Cs2SnHgBr6 (No. 148) / vdW-DF / E_f: -1.66 eV atom⁻¹
zinc-blende beryllia, -3% biaxial strain in the (001) plane / Tersoff (force field) / volume: 7.1 Å³ per atom [measured: unstrained BeO (P63mc): volume 6.90 Å³/atom (diffraction)]
Mg2Y3Sc (P4/mmm) / optB86b-vdW / electronic density of states near the Fermi level (within about 0.2 eV): 1.537 states/eV per atom
TaV2C2 (R-3m) / AM05 / electronic density of states near the Fermi level (within about 0.2 eV): 0.523 states/eV per atom
RhSn2 (No. 225), -2% biaxial strain in the (001) plane / PET-MAD-S 1.6 (machine-learned potential) (remark: without LO-TO splitting) / maximum zone-center phonon frequency (no LO-TO splitting): 173 cm^-1
MgAs2 (No. 98), at 3 GPa / r²SCAN / volume: 22.7 Å³ per atom
ScBr2I (C2/m), at 2 GPa / HSE06+D3(BJ) (remark: without LO-TO splitting) / maximum zone-center phonon frequency (no LO-TO splitting): 290 cm^-1
TaTiC (No. 59) / r²SCAN+rVV10 / electronic density of states near the Fermi level (within about 0.2 eV): 0.573 states/eV per atom
Sr4GeSI2 (P2/m) / HSE / E_f: -1.54 eV atom⁻¹
LaYZnAl (No. 44) / LDA / theoretical band gap Eg: 0.00 eV
In2ScAl2N5 (No. 160) / GGA-PBEsol / second-order elastic constant C13: 91.91 GPa / second-order elastic constant C33: 312.6 GPa / second-order elastic constant C44: 44.47 GPa / VRH Poisson's ratio: 0.328 / isotropic aggregate VP: 6.908 km s⁻¹ / polycrystalline transverse sound velocity: 3.499 km s⁻¹
hexagonal Gd2O3 (P-3m1), +2.25% shear strain between [1-100] and [0001] / PBEsol+SOC / maximum site-projected spin moment: 6.736 μB / maximum on-site orbital magnetic moment (absolute value): 0.016 μB
NaGaIn2F6 (No. 166) / r²SCAN+SOC / theoretical smallest valence-to-conduction band gap at the same k-point: 3.449 eV
CsNa2BiBr6 (No. 146), -1.2% biaxial strain in the (0001) plane / r²SCAN / ε(0): 8.1
Sc3InS6 (No. 146) / GW (G0W0 from HSE06) / theoretical band gap Eg: 2.98 eV
MgGa2GeN4 (Pm) / LDA / volume: 11.4 Å³ per atom
Sr2CN2F2 (No. 164), -1% uniaxial strain along [1-100] / HISS / theoretical band gap Eg: 5.60 eV
Mg4SiGeO8 (No. 156) / LDA / harmonic mean of the directional hole effective masses: 3.754 m_e / ΔH_mix relative to Mg2SiO4 (P-3m1) and Mg2GeO4 (P-3m1): 1.564 meV per atom
CsRb4Cl5 (No. 71) / HSE12s (remark: doubtful) / harmonic mean of the directional hole effective masses: 1.605 m_e
ThSe2Cl2 (C2/m), +3% biaxial strain in the (001) plane, other dimensions held / MACE-MPA-0+D3(BJ) (machine-learned potential) / minimum optical phonon frequency ω_min at the Γ point (imaginary modes negative): 44.25 cm^-1
Ca2Al2Se5 (No. 164) / MACE-MPA-0+D3(BJ) (machine-learned potential) (remark: without LO-TO splitting) / maximum zone-center phonon frequency (no LO-TO splitting): 446 cm^-1
KAgF6 (No. 166), at 3 GPa / GGA-PBEsol / minimum optical phonon frequency ω_min at the Γ point (imaginary modes negative): -66.36 cm^-1 / relative permittivity εr (electronic contribution, averaged over directions): 3.437 / directionally averaged long-wavelength refractive index: 1.854
YCuS2 (No. 10) / r²SCAN / minimum optical phonon frequency ω_min at the Γ point (imaginary modes negative): 84.54 cm^-1 / average lattice thermal conductivity at 300 K: 2.546 W/mK / isotropic average of the lattice thermal conductivity tensor at 300 K in the absence of isotopic disorder: 2.553 W/mK
Ge4SnC3 (No. 156) / GGA-PBEsol / minimum optical phonon frequency ω_min at the Γ point (imaginary modes negative): 54.67 cm^-1